formula & space group & method & remark & result & observed \\
\hline
ferroelectric CsH$_2$AsO$_4$ & - & r2SCAN & - & net magnetic moment 0.00 μB per atom & - \\
MoTeO$_6$ & R$\bar{3}$ & r2SCAN+rVV10 & without LO-TO splitting & highest zone-center phonon frequency 931 cm⁻¹ & - \\
SrAuP (strontium gold phosphide) & Pnma & r2SCAN+rVV10 & - & volume 25.4 Å³ per atom & - \\
AgCdI$_3$ (silver cadmium iodide) & R$\bar{3}$ & HSE06 & - & formation energy -0.57 eV per atom & - \\
Y$_2$BeGe$_2$ (yttrium beryllium germanide) & P4/mbm & r2SCAN & - & formation energy -0.63 eV per atom & - \\
BaSbO$_3$ & P$\bar{1}$ & a learned potential, harmonic, on a structure that the potential relaxed and DFT didn't & - & lowest optical phonon at Γ (negative if imaginary) by a learned potential 34 cm⁻¹; highest phonon at Γ without the LO shift by a learned potential 693 cm⁻¹; lowest phonon among the waves that double the cell (negative if imaginary) by a learned potential -23 cm⁻¹; most imaginary phonon (negative, or 0 if there is none) by a learned potential -23 cm⁻¹; top of the phonon spectrum by a learned potential 706 cm⁻¹ & BaSbO3 (breathing-distorted cubic perovskite, Fm-3m): highest zone-centre phonon 672 cm⁻¹ (powder, Raman scattering) \\
CsSiPTe & C2/m & r2SCAN+rVV10 & - & net magnetic moment 0.00 μB per atom & - \\
K-Ba-Au compound KBaAu$_2$ & Fm$\bar{3}$m & PBEsol & - & volume 29.2 Å³ per atom & - \\
Sm$_2$Zr$_3$F$_{16}$ (samarium zirconium fluoride) & P422 & r2SCAN & - & electronic permittivity 3.32; lowest optical vibration 44 cm⁻¹; highest vibration at Γ, with the longitudinal shift 617 cm⁻¹; largest principal refractive index 2.15; largest principal Born charge of Zr 6.34 e & - \\
CeHf$_2$O$_6$ (cerium hafnium oxide) & Pca2$_1$ & HSE06 & - & calculated band gap 3.46 eV & - \\
PbCdOCl$_2$ & P2$_1$/c & HSE06 & - & calculated band gap 4.36 eV & - \\
ZrGeO4 & I41/a & r2SCAN+rVV10 & - & density-of-states mass of the electrons 3.83 mₑ; electron mass in the lightest direction 0.92 mₑ; electron mass in the heaviest direction 3.65 mₑ; electrons' distance to the next band at their edge 0.51 eV; density-of-states mass of the holes 9.45 mₑ; hole mass in the lightest direction 2.29 mₑ & - \\
Y-Cu compound Y$_2$Cu & Pnma & PBEsol, quasi-harmonic to first order & - & mean linear thermal expansion at 300 K by PBEsol 11.8 10⁻⁶/K; mean linear thermal expansion from 300 to 1000 K by PBEsol 12.2 10⁻⁶/K; mean Grüneisen parameter at 300 K by PBEsol 1.18; thermal pressure coefficient at 300 K by PBEsol 2.05 MPa/K & - \\
In$_2$Te$_2$S & Imm2 & r2SCAN, averaged at 300 K & - & mean hole mass 0.897 mₑ & - \\
Na-Ag-Bi compound Na$_2$AgBi & P4/mmm & r2SCAN+rVV10 & - & net magnetic moment 0.00 μB per atom & - \\
SbBr$_2$ & I4/mcm & r2SCAN+rVV10 & - & formation energy -0.46 eV per atom & - \\